Simulation summary

At the DFT (LDA) level, rhombohedral AsI3 in R-3 (under 4 GPa pressure) shows an electron band mass of 0.27 m_e.

According to SevenNet-l3i5 (machine-learned potential), monoclinic MgZn4O5 in Cm ((100)-plane biaxial strain: -1%) has a strain energy of 1.400 meV per atom and an average in-plane stress (tensile positive) of -1.813 GPa.

According to HSE06@PBE, beta-SiC has a theoretical band-gap energy of 2.3 eV. When it is measured, the band gap is 2.3 eV.

According to DFT-PBEsol, AgCu2Br3 in I-4m2 has a formation energy per atom of -0.3 eV atom⁻¹.